rev-vdW-DF2 predicts that a nanosheet of rhombohedral SnBiSbTe4 (R3m, no. 160) (2 layers thick) has a computed band gap of 0.4 eV.

HSE06@PBE gives Al2B3P5 (Cm) a computed band gap of 1.3 eV.

HSE06@PBE predicts that the (100) surface of HfO2 (P42/nmc) (10.7 Å film) has a computed band gap of 5.4 eV. In experiments on bulk HfO2 (phase not stated), the band gap is 5.8 eV.

GGA-PBE predicts that Ag (I4/mmm) has a computed band gap of 0.0 eV. Measurements on Ag (Fm-3m) find a band gap of 0 eV (a metal, no gap).

HSE03 gives rhombohedral Ga2O3 (R-3, no. 148) a computed band gap of 4.3 eV. Experiment gives Ga2O3 (C2/m) a band gap of 4.98 eV.

PW91 gives tetragonal Ti2Fe4SnC (P4/mmm, no. 123) a computed band gap of 0.0 eV.

GGA-PBE predicts that the (110) surface of cubic K2SiF6 (Fm-3m, no. 225) (11.4 Å thick) has a computed band gap of 6.9 eV. As measured, bulk K2SiF6 (Fm-3m) has an optical gap of 9.6 eV (powder, 7.3 K, exciton peak in synchrotron VUV luminescence excitation spectrum).

GGA-PBE predicts that the (010) surface of orthorhombic Rb2NiTe2 (Immm, no. 71) (8.2 Å thick) has a computed band gap of 0.6 eV.

HSE predicts that a nanosheet of rhombohedral BiSbSe3 (R3m, no. 160) (2 layers thick) has a computed band gap of 0.7 eV.

WC predicts that the (10-10) surface of 2H-SiC (P63mc, no. 186) (H-passivated thin film, t = 13.3 Å) has a computed band gap of 2.5 eV. In experiments on bulk SiC (2H, P63mc), the band gap is 3.2 eV.

r²SCAN gives the (010) surface of TaVO5 (P21/m) (7.4 Å film) a computed band gap of 1.9 eV.

PBE0@PBE gives the (0001) surface of alpha-quartz SiO2 (P3221) (7.3 Å film) a computed band gap of 6.3 eV. In the lab, bulk SiO2 (quartz, P3121) shows a band gap of 9.0 eV (approximate).